Calculated properties

Mg<sub>2</sub>Bi (#191) | SevenNet-0 (machine-learned potential) (remark: doubtful: it relaxed to a cell whose proportions differ from the given one's by over 8%; without LO-TO splitting) | highest Γ-point phonon frequency 196 1/cm
TiCoGa<sub>5</sub> (#123), -2% uniaxial strain parallel to [001] | DFT-PBE | density of states N(E) averaged over approximately E<sub>F</sub> ± 0.2 eV 0.439 states/eV per atom | strain energy 3.087 meV/atom | uniaxial normal stress (compression negative) -2.819 GPa
V<sub>2</sub>CO (#187) | SevenNet-0 (machine-learned potential) | bulk modulus B 174 GPa
Y<sub>2</sub>CrFeO<sub>6</sub> (#14) | PBE+U | ΔH<sub>f</sub> -3.05 eV atom⁻¹
Sr<sub>2</sub>ZrTiO<sub>6</sub> (#123), under 10 GPa pressure | DFT-PBE (remark: without LO-TO splitting) | highest Γ-point phonon frequency 855 1/cm
In<sub>2</sub>PCl (#160) | DFT (LDA) | computed energy band gap 1.09 eV
PdCd3 (Pm-3m), +1.5% uniaxial strain along [001] | PET-OMAD-S (machine-learned potential) | lowest q = 0 optical phonon frequency ν<sub>opt</sub> (minus sign if imaginary) 98.42 1/cm
CaNi4O8 (R-3m) | DFT-PBEsol | density of states N(E) averaged over approximately E<sub>F</sub> ± 0.4 eV 0.517 states/eV per atom | spin polarisation near the Fermi level 43.66 % | maximum site-projected spin moment 1.157 Bohr magnetons
NaLiAg2In4S8 (C2), +1.5% biaxial strain in the (001) plane | DFT-PBEsol | computed minimum vertical band gap 1.075 eV
HfSnCl<sub>8</sub> (#3) | DFT (LDA) | volume 24.9 Å3/atom
HfVN<sub>2</sub> (#187) | SevenNet-0 (machine-learned potential) | bulk modulus B 254 GPa
RbInZr<sub>2</sub>O<sub>6</sub> (#121) | DFT-PBE | lowest q = 0 optical phonon frequency ν<sub>opt</sub> (minus sign if imaginary) -139.7 1/cm
Al3InAs4 (P-43m) | GFN1-xTB (tight binding) | volume 22.6 Å3/atom
anatase-type ZrO<sub>2</sub>, -1% uniaxial strain parallel to [001] | DFT-PBE | computed energy band gap 3.75 eV; vs expt.: unstrained ZrO2 (P21/c): band gap 5.5 eV
CrTaC<sub>2</sub> (#123) | DFT-PBE | net magnetic moment μ 0.56 μB per atom
PtPdF8 (C2), +1% uniaxial strain along [100], other dimensions held | PET-MAD-S 1.6 (machine-learned potential) | strain energy 0.233 meV/atom | uniaxial normal stress (compression negative) 0.583 GPa
alpha-Li<sub>2</sub>O, (111) biaxial strain, ε = +1.6% | rigid-ion Morse (force field) | volume 8.4 Å3/atom; vs expt.: unstrained Li2O (Fm-3m): volume 8.26 Å³/atom (diffraction)
Tl<sub>6</sub>TeO<sub>6</sub> (#148) | mBJ | harmonic mean of the directional hole effective masses 1.064 m₀
ScRuGe (P-62m), -3.6% biaxial strain in the (0001) plane, other dimensions held | DFT-r2SCAN | computed energy band gap 0.00 eV
Y<sub>2</sub>TaNbO<sub>8</sub> (#5) | DFT-PBE | computed energy band gap 3.66 eV
MnCu<sub>2</sub>SiO<sub>5</sub> (#129) | PBE+U | net magnetic moment μ 0.33 μB per atom
Sr<sub>2</sub>ZrSnO<sub>6</sub> (#127) | DFT-PBEsol | volume 13.5 Å3/atom
BaSrHfZrO<sub>6</sub> (#47), uniaxially strained by +1% along [001], zero transverse strain | DFT-PBEsol | strain energy 1.261 meV/atom | uniaxial normal stress (compression negative) 2.870 GPa
TaNbMo<sub>2</sub>Ni<sub>12</sub> (#25), (001) biaxial strain, ε = -0.75% | DFT (LDA) | density of states N(E) averaged over approximately E<sub>F</sub> ± 0.4 eV 0.670 states/eV per atom | strain energy 1.896 meV/atom | direction-averaged in-plane stress σ<sub>ip</sub> (positive for tension) -3.425 GPa